Calculated properties

TM predicts that AuBaPSr [F-43m, #216] has a calculated minimum vertical band gap of 0.918 eV.

GGA-PBEsol gives ordered Ga0.2In0.8P0.4As0.6 [Imm2, #44] (remark: without LO-TO splitting) a maximum zone-center phonon frequency (no LO-TO splitting) of 321 cm⁻¹.

r2SCAN+D3(BJ) predicts that aluminum thiophosphate (AlPS4) [I222, #23] has a calculated Eg of 2.82 eV.

mBEEF predicts that AgPd2V [P4/mmm, #123] has an enthalpy of formation of -0.22 eV/atom.

MACE-MPA-0 (machine-learned potential) gives ordered Cd2Si0.5Ge0.5O4 [F-43m, #216] a polycrystalline longitudinal elastic wave velocity vl of 5.602 km s⁻¹, a shear sound speed (polycrystalline) of 2.698 km s⁻¹ and a Debye temperature derived from elastic moduli of 388.6 K.

GGA-PBEsol gives PdY3Zn2 [P-3m1, #164] an atomic volume of 21.4 Å^3/atom.

r²SCAN gives AlAs2B2P [Imm2, #44] (at 15 GPa) a lattice parameter a of 3.386 Å, a b lattice parameter of 10.21 Å, a c lattice constant of 4.940 Å, a theoretical density of 4.461 g/cc, a mean distance to the closest neighbouring atom of 2.010 Å and a minimum first-shell distance around P of 1.919 Å.

In the lab, ZnO (F-43m) shows a band gap of 3.27 eV (zinc blende). r²SCAN predicts that ZnO [F-43m] has a calculated Eg of 1.12 eV.

optB86b-vdW predicts that Ca2S3Sn [Immm, #71] (remark: doubtful: it includes the strain energy of another functional's geometry) has an enthalpy of formation of -1.76 eV/atom.

GGA-PBEsol gives CoTi3 [P63/mmc, #194] (lattice fixed to that of Ti3Ga) an average DOS within approximately ±0.2 eV of the Fermi level of 1.773 states/eV per atom.

GGA-PBEsol predicts that CsGaHN [P3m1, #156] has a harmonic average of the effective mass of holes over crystal directions of 0.514 m₀, a G_Hill of 45.30 GPa, a VRH-averaged elastic modulus E of 110.1 GPa, a single-crystal elastic constant C11 of 161.2 GPa and a single-crystal elastic constant C12 of 40.70 GPa.

GGA-PBEsol gives EuGaRh [P4/nmm, #129] a theoretical density of 8.550 g/cc, a mean distance to the closest neighbouring atom of 2.691 Å, a lattice parameter a of 4.278 Å, a c lattice constant of 6.888 Å and an average nearest-neighbor distance at the 9-coordinate Eu site of 3.134 Å.

WC predicts that calcite-type magnesium carbonate has an electron band mass of 1.20 m₀.

r²SCAN predicts that Ag4Pd4Pt [I4/mmm, #139] (ε_[001] = +2%, uniaxial) has an average DOS within approximately ±0.2 eV of the Fermi level of 0.475 states/eV per atom, a total energy per atom referenced to zero strain of 1.435 meV per atom and a uniaxial stress (+ tensile, − compressive) of 1.446 GPa.

rVV10 gives SSb2Se2 [C2/m, #12] an enthalpy of formation of -0.27 eV/atom.

HSE gives CSi3 [Cmcm, #63] a calculated Eg of 0.00 eV.

HSEsol gives Ag10PtAu [Fmmm] (+3% biaxial strain in the (100) plane, other dimensions held) an average DOS within approximately ±0.4 eV of the Fermi level of 0.239 states/eV per atom, a total energy per atom referenced to zero strain of 23.09 meV per atom and a mean in-plane stress (negative in compression) of 6.764 GPa.

r²SCAN gives LaMg2Zn2 [I4/mmm, #139] (ε_biax = -3% in the (110) plane) a lattice strain perpendicular to the (110) planes of 2.476 %.

DFT-LDA predicts that Ba3Br2Cl4 [Amm2] (remark: doubtful: it includes the strain energy of another functional's geometry) has an enthalpy of formation of -2.66 eV/atom.

HISS gives MoPt3 [Pmmn, #59] an average DOS within approximately ±0.2 eV of the Fermi level of 0.488 states/eV per atom.

PET-MAD-S 1.6 (machine-learned potential) predicts that B2NbTi2 [P4/mbm, #127] has an enthalpy of formation of -0.67 eV/atom.

rev-vdW-DF2 predicts that As2In3P [P3m1, #156] has an enthalpy of formation of -0.18 eV/atom.

DD-r2SCANH+SOC gives Ca2Cl5Rb [Immm, #71] (+1.2% [010]/[100] shear strain) a calculated Eg of 8.07 eV.

r²SCAN predicts that Au5Ta [C2/m, #12] (ε_biax = -1.5% in the (001) plane) has an average DOS within approximately ±0.2 eV of the Fermi level of 0.418 states/eV per atom and a mean in-plane stress (negative in compression) of -2.349 GPa.

r²SCAN gives H4PF [P-43m] an atomic volume of 8.7 Å^3/atom.

When CsBr (Pm-3m) is measured, the band gap is 7.3 eV. GW (G₀W₀@HSE06) gives cesium bromide (CsBr) [P63/mmc, #194] (relaxed from P63/mmc) a calculated Eg of 6.73 eV.

rev-vdW-DF2 gives BrHISc [R3m, #160] an enthalpy of formation of -1.40 eV/atom.

HSE predicts that TiSi2C3 [P3m1] has a calculated Eg of 1.96 eV.

GGA-PBEsol predicts that CPZr2 [R-3m, #166] has a theoretical density of 6.130 g/cc, a mean distance to the closest neighbouring atom of 2.424 Å, a lattice parameter a of 3.447 Å, a c lattice constant of 17.80 Å and an average nearest-neighbor distance at the 6-coordinate P site of 2.618 Å.

Measurements on Mg2NF (I41/amd) find a = 4.186, c = 10.042 Å (tetragonal, powder X-ray diffraction) and a density of 3.07 g/cm³ (tetragonal, X-ray density, powder X-ray diffraction). GGA-PBEsol gives Mg2NF [I41/amd] a lattice parameter a of 4.181 Å, a c lattice constant of 10.02 Å, a theoretical density of 3.095 g/cc, a mean distance to the closest neighbouring atom of 2.123 Å, a minimum first-shell distance around Mg of 2.123 Å and a longest Mg bond length in the first coordination shell of 2.137 Å.

HSE predicts that ordered Mg0.5Hg0.5GeAs2 [I-4, #82] has a calculated Eg of 0.62 eV.

Experiment gives Co2FeSi (Fm-3m) a formation enthalpy of -154 kJ/mol (powder, 298 K, high-temperature direct synthesis calorimetry). RPA@PBEsol gives Co2FeSi [Fm-3m] (remark: doubtful: it includes the strain energy of another functional's geometry) an enthalpy of formation of -0.31 eV/atom.